First-principles data

formula  space group  case  experiment  theory  remark  result
cubic boron arsenide  -  Te_{As} center, 6.25% Te doping  undoped BAs (zincblende, F-43m): band gap = 1.82 eV  DFT (r2SCAN)  -  computed largest Eg near the Fermi energy 1.331 eV; computed energy gap between occupied and unoccupied states 0.000 eV
MoWSe2Te2  #187  Mo_{W}⁰ center, 24-atom simulation cell  -  hybrid DFT (HSE06)  doubtful: the step to a band edge, which was taken from another method's bands, may not hold here  computed largest Eg near the Fermi energy 1.163 eV; computed energy gap between occupied and unoccupied states 1.163 eV
alpha-quartz germania  #152  -  volume = 13.53 Å³/atom (diffraction)  PET-OMAD-S (machine-learned potential)  -  atomic volume 13.6 Å³ per atom
WRuO4  Cmmm  (100) surface, 10.1 Å film  -  DFT (r2SCAN)  -  work function Φ 5.75 eV
AlInCu2O4  #12  -  -  DFT (PBE)  -  computed direct band gap 1.024 eV
Bi2AuAgSr2  #187  (11-20) facet, d_slab = 7.4 Å  -  PBE+D4  -  computed E_gap 0.00 eV
rocksalt tantalum monocarbide  #225  V_{C}⁰ center, 32-atom supercell, Ta-rich conditions  -  PET-MAD-S 1.6 (machine-learned potential)  -  formation energy E_f -0.80 eV
MoW3Si8  #65  (010) facet, d_slab = 3.9 Å  -  DFT (r2SCAN)  -  E_surf 2.56 J m⁻²
In4PAs2Sb  #25  V_{In}⁰ center (next to 2 As and 2 P), 32-atom simulation cell  -  WC  -  computed energy gap between occupied and unoccupied states 0.000 eV
monoclinic hafnia  -  -  band gap = 5.8 eV (monoclinic)  DFT (r2SCAN)  -  computed E_gap 4.59 eV
Li3Bi  P63/mmc  (0001) surface, 16.9 Å film  -  DFT (PBE)  -  E_vac − E_CBM 2.41 eV
Cu2Sb-type MnAlGe  P4/nmm  (100) surface, 7.7 Å film  -  DFT (LDA)  doubtful: it includes the strain energy of another functional's geometry  E_surf 1.74 J m⁻²
Ga2BAs3  #156  (11-20) facet, d_slab = 7.7 Å  -  DFT (r2SCAN)  -  ionization energy 5.22 eV
Si3C2Ge  C2221  -  -  DFT (PBE)  -  me* 0.24 m₀
BTO  #25  V_{Ba}⁰ center, biaxially strained by +1.5% in the (100) plane, cell of 30 atoms  -  DFT (PBEsol)  doubtful: the moment doesn't fit the electron count, so bands are partly filled on this k-mesh  total magnetic moment per cell 0.709 μB; largest on-site spin moment 0.060 μB
BiScSb2Se6  -  freestanding sheet  -  hybrid DFT (HSE06)  doubtful  E_vac − E_CBM 4.84 eV
Pt6STe5  #8  (010) facet, d_slab = 11.7 Å  -  DFT (PBEsol)  -  nearest-neighbor distance averaged over all atoms 2.470 angstrom; slab thickness between the outermost nuclei 11.11 angstrom; smallest interatomic separation 2.288 angstrom
Ti2P  P-62m  neutral Ti-on-P antisite (site 1 of 2), 27-atom cell, P-rich  -  DFT (LDA)  doubtful: it includes the strain energy of another functional's geometry  formation energy E_f 6.10 eV
SiSn  #1  B_{Si} center (site 4 of 4), 1 of 16 replaced  -  DFT (PBE)  -  mean density of states in a window of roughly ±0.4 eV centred on EF 0.121 states/eV per atom
ZrPtSi  Pnma  (001) surface, 7.5 Å film  -  DFT (PBEsol)  -  work function Φ 4.01 eV
Ta2ScYO8  #3  -  -  DFT (r2SCAN)  -  atomic volume 12.2 Å³ per atom
GeSi2N4  #6  V_{N}⁰ center (site 2 of 8), 28 atoms per supercell, pure elements as reference  -  PBEsol+D3  doubtful: it includes the strain energy of another functional's geometry  formation energy E_f 3.78 eV
Al5Ni4Co  #83  -  -  vdW-DF-cx  -  total magnetic moment per atom 0.00 μB per atom
Zr3O  #167  P_{O} center, 1 of 8 replaced  -  MACE-MPA-0 (machine-learned potential)  -  energy of substitution 3.94 eV
Mo3WTe8  #25  -  -  PW91  doubtful: it includes the strain energy of another functional's geometry  E_form -0.23 eV atom⁻¹
SnTiO4  #119  (100) facet, d_slab = 5.7 Å  -  HSE03  -  ionization energy 7.25 eV
cobalt disilicide  #166  Pt_{Co} center, biaxial ε∥ = -1% on (111), doping level 1/8  -  DFT (PBEsol)  -  energy of substitution 0.37 eV
InGaNSb  R3m  (11-20) surface, 5.8 Å film  -  vdW-DF-C09  doubtful  work function Φ 4.59 eV
HfSSe  #156  freestanding sheet, 2L  -  DFT (LDA)  -  E_vac − E_CBM 5.37 eV
Ge2SnN4  Pm  -  -  optB88-vdW  -  me* 0.19 m₀
LiZnN  F-43m  neutral N vacancy, 48-atom cell, from the pure elements  -  revTPSS  doubtful: it includes the strain energy of another functional's geometry  formation energy E_f 2.56 eV
ZnHg2SeTe2  #44  (100) facet, d_slab = 6.6 Å  -  HSEsol  -  ionization energy 5.55 eV